* K2Mn2(SO4)3 in P213, No. 198: r2SCAN+U volume 13.7 Å³ per atom [experiment: volume = 13.59 Å³/atom (diffraction)]
* Fr2ICl in R-3m: r2SCAN+rVV10 volume 51.2 Å³ per atom
* HoVO4 (holmium vanadate) in I41/amd, No. 141: DFT (r2SCAN) volume 13.1 Å³ per atom [experiment: volume = 12.98 Å³/atom (diffraction)]
* sørensenite (Na4Be2SnSi6O18·2H2O): DFT (r2SCAN) volume 11.0 Å³ per atom
* TaIr3 in P63/mmc, No. 194: DFT (r2SCAN) volume 14.8 Å³ per atom [experiment: TaIr3 (Pm-3m): volume = 14.67 Å³/atom (diffraction)]
* IrTe3 in P21/c, No. 14: r2SCAN+rVV10 volume 27.9 Å³ per atom
* MnGa in C2/m: DFT (r2SCAN) volume 14.3 Å³ per atom
* ScMgZrTi in P4mm, No. 99: DFT (r2SCAN) volume 21.9 Å³ per atom
* C10H16O3 in P21, No. 4: r2SCAN+rVV10 volume 8.3 Å³ per atom
* Rb2CuScBr6 in Fm-3m, No. 225: r2SCAN+rVV10 volume 29.3 Å³ per atom
* Rb3Re2OBr10 in I4/mmm, No. 139: r2SCAN+rVV10 volume 31.3 Å³ per atom
* ZrNb2Ru3 in Cmmm, No. 65: DFT (r2SCAN) volume 16.3 Å³ per atom
* AgCmSe2 in P-421m, No. 113: r2SCAN+rVV10 volume 25.2 Å³ per atom
* Cs3PaS8 in I-42m: r2SCAN+rVV10 volume 31.6 Å³ per atom
* ordered Cs0.25Rb0.75I in Cmmm, No. 65: r2SCAN+rVV10 volume 50.7 Å³ per atom
* IrAgGa4 in Cmmm: DFT (r2SCAN) volume 17.5 Å³ per atom
* In4VCl6 in P4/mnc, No. 128: r2SCAN+U+rVV10 volume 26.9 Å³ per atom
* Ni2RuCu in P4/mmm, No. 123: DFT (r2SCAN) volume 11.5 Å³ per atom
* Sr3Pd4Al2 in C2/m, No. 12: DFT (r2SCAN) volume 23.6 Å³ per atom
* KMnHP3O10 in P-1, No. 2: r2SCAN+U volume 13.2 Å³ per atom
* α-Tl4CrI6: r2SCAN+U+rVV10 volume 36.0 Å³ per atom [experiment: Tl4CrI6 (Cccm): volume = 35.57 Å³/atom (diffraction)]
* Cs2Au2ZrTe4 in C222, No. 21: r2SCAN+rVV10 volume 34.9 Å³ per atom
* TaRuRhIr in Pmmm, No. 47: DFT (r2SCAN) volume 14.6 Å³ per atom
* CrNbS4 in P2/m, No. 10: r2SCAN+rVV10 volume 19.7 Å³ per atom